In the lab, EuTiO3 (I4/mcm) shows a saturation moment per atom of 1.346 μB (perovskite, slightly tetragonal at low temperature, powder, SQUID magnetometry). According to r2SCAN, EuTiO3 in I4/mcm has a net magnetic moment μ of 1.4 μ_B/atom. When SnO (P4/nmm) is measured, the formation enthalpy is -285.8 kJ/mol (298 K, Barin thermochemical tables). At the LDA level, tin monoxide in #31 (remark: doubtful: it includes the strain energy of another functional's geometry) shows a formation energy per atom of -1.4 eV per atom.